## PdTa in P4/nmm, uniaxial [100] strain of +2%
PBEsol results
mean density of states in a window of roughly ±0.2 eV centred on E_F: 0.573 states/eV per atom
Fermi-surface average of v_F: 4.327 10⁵ m/s
strain energy: 2.217 meV atom⁻¹
σ_uniaxial (tensile > 0): 1.990 GPa

## CInNbZr in P-3m1
MACE-MPA-0 (machine-learned potential) results
lowest optical phonon frequency at Γ (imaginary shown as negative): 62.29 cm⁻¹

## NaLiV2S4 in P-3m1
HSE06 results
formation energy: -1.24 eV per atom

## β-O2Te, uniaxial [001] strain of -0.8%
DD-r2SCANH results
calculated electronic band gap: 4.08 eV
lab value: unstrained O2Te (Pbca): optical gap = 3.7 eV (optical absorption)

## GePb3S2Se2 in Cmmm
r2SCAN results
a-axis lattice constant: 8.407 Å
lattice parameter b: 11.95 Å
unit-cell parameter c: 4.188 Å
D_calc: 7.231 g/cm3
avg. NN distance r_NN: 2.923 Å

## Sn5Se5S in Cm
SOGGA results
calculated electronic band gap: 0.00 eV

## LiIn5S4Se4 in P-42m, -2% uniaxial strain along [110]
PBEsol results
strain energy: 2.217 meV atom⁻¹
σ_uniaxial (tensile > 0): -1.271 GPa

## CaF6In in Fm-3m
LDA results
mean density of states in a window of roughly ±0.2 eV centred on E_F: 1.531 states/eV per atom
elastic stiffness c11: 151.1 GPa
elastic stiffness c12: 18.57 GPa
elastic stiffness c44: 0.28 GPa